Compound; Symmetry; Case; lab value; Method; Remark; Result
Nb2W2Mo3C7; P3m1; Ag substituting for Mo (site 2 of 3), 16.7% Ag; -; SG4; -; density of states within about 0.4 eV of the Fermi energy 0.363 states/eV per atom
K4ThO4; C2/m; O_i^0, 27-atom simulation cell; -; DFT-PBEsol; -; "net magnetic moment of the simulation cell (spin only) 2 Bohr magnetons; maximum atom-resolved spin moment 0.549 Bohr magnetons"
ScPd2Sn; -; film with its surfaces parallel to the (10-10) planes, slab thickness of about 12 Å, indexed in the ordered cell, Pd atoms nearest the surface replaced with Ag; -; DFT (r2SCAN); -; density of states within about 0.2 eV of the Fermi energy 0.565 states/eV per atom
Ba12AlZn2; I4/m; -; -; DFT-PBEsol; -; B_0 12 GPa
HP2-SiS2; -; Na_Si (site 3 of 3), 1 in every 12 substituted; -; DD-RSH-CAM; doubtful; computed widest gap in the density of states around E_F 2.490 eV
α′-Ag3In; -; -; volume = 17.79 Å³/atom (diffraction); DFT-PBEsol; -; volume per atom 17.7 Å³/atom
zinc blende ZnSe; -; Ca_Zn, 1 in every 16 substituted; undoped ZnSe (zincblende, F-43m): band gap = 2.7 eV (298 K); SCAN+rVV10; -; "computed widest gap in the density of states around E_F 1.774 eV; computed energy gap between occupied and unoccupied states 1.774 eV"
CoNi3Cu2; P3m1; (11-20) surface, 6.2 Å film; -; r2SCAN+rVV10; -; "density of states within about 0.2 eV of the Fermi energy 0.807 states/eV per atom; spin polarisation of the electronic states near the Fermi level -60.95 %; maximum atom-resolved spin moment 2.123 Bohr magnetons"
CsAuSe3; C2/c; -; volume = 31.67 Å³/atom (diffraction); hybrid DFT (HSE06); -; volume per atom 35.0 Å³/atom
elpasolite Rb2NaAlF6; -; vanadium substitutional on Al, 1 in every 4 substituted; -; DD-PBE0; -; "computed energy gap between occupied and unoccupied states 8.066 eV; net magnetic moment of the simulation cell (spin only) 2 Bohr magnetons; maximum atom-resolved spin moment 1.881 Bohr magnetons"
K2CaBr4; C2/m; (100) surface, 18.3 Å film; -; PET-OMat-S (machine-learned potential); -; γ_surf 0.13 J m-2
Y2MnGa3(10-10) surface; P6_3/mmc; film 4.8 angstroms in thickness; -; HSEsol; -; "spin polarisation of the electronic states near the Fermi level 23.81 %; maximum atom-resolved spin moment 4.176 Bohr magnetons"
CrPd4; I4/m; -; -; PBEsol+DMFT; not the ground state; "largest screened d-shell local moment in the paramagnetic phase 4.193 Bohr magnetons; highest instantaneous on-site magnetic moment of the d electrons 4.306 Bohr magnetons"
LaCrCl6; Fm-3m; -; -; DFT (r2SCAN); -; formation energy per atom -1.97 eV per atom
ordered CoNiGe0.5Si1.5; Fmm2; -; -; BEEF-vdW; doubtful: it includes the strain energy of another functional's geometry; formation energy per atom -0.31 eV per atom
Gd3CoAlS7; P6_3; V_S^0 (site 3 of 3), 24-atom cell, μ_i = μ_i(pure element); -; MACE-MPA-0 (machine-learned potential); -; energy of formation 2.11 eV